Simulation summary

Task: estimate the B1WC result for SnO2 (Cc).
Answer: theoretical min. direct gap 3.901 eV
Experimentally, SnO2 (P42/mnm) has a band gap of 3.6 eV (bulk).

Q: What does HSE06 give for Cs2Cd2SSe2 (C2/m) ((100) biaxial strain, ε = +2%)?
A: The theoretical min. direct gap is 2.281 eV, the E(ε) − E(0) is 3.081 meV per atom and the mean biaxial stress (tension positive) is 0.690 GPa.

Q: What does SCAN give for NaAg4Br5 (I4/mmm) ((001) biaxial strain, ε = +0.8%)?
A: The theoretical min. direct gap is 2.612 eV.

Q: What does DSH give for ordered Hg0.5Zn0.5Se0.5S0.5 (Cc) (under uniaxial strain of -2.4% in the [010] direction)?
A: The theoretical min. direct gap is 1.564 eV.

Task: estimate the r2SCAN0 result for Cs2Li2ThO4 (C2/m).
Answer: theoretical min. direct gap 6.191 eV

Q: What does GW (G0W0 from r2SCAN) give for InScAl6N8 (P3m1)?
A: The theoretical min. direct gap is 2.852 eV.

Task: estimate the HSE06 result for AgInTe2 (I-42d) (+1.5% uniaxial strain along [110]).
Answer: theoretical min. direct gap 0.962 eV, E(ε) − E(0) 0.949 meV per atom and applied uniaxial stress (σ > 0 for tension) 0.596 GPa
Experiment gives unstrained AgInTe2 (I-42d) a smallest direct gap of 1.12 eV (300 K, absorption).

Q: What does r2SCAN+D3(BJ)-ATM+SOC give for CuAlTe2 (Pm)?
A: The theoretical min. direct gap is 1.020 eV.
In the lab, CuAlTe2 (I-42d) shows a band gap of 2.06 eV.

Q: What does HSE06 give for ordered In0.8Al0.2As0.8Sb0.2 (R3m) (+0.75% [1-100]/[11-20] shear strain)?
A: The theoretical min. direct gap is 0.495 eV, the E(ε) − E(0) is 0.170 meV per atom and the shear stress τ is 0.254 GPa.

Task: estimate the r²SCAN result for KAl2NbO6 (C2/m).
Answer: theoretical min. direct gap 3.801 eV

Q: What does DD-RSH-CAM give for LuRhH6 (R-3m)?
A: The theoretical min. direct gap is 3.015 eV.

Task: estimate the vdW-DF result for ordered Hf0.5Ti1.5SnC3 (P3m1).
Answer: theoretical min. direct gap 1.197 eV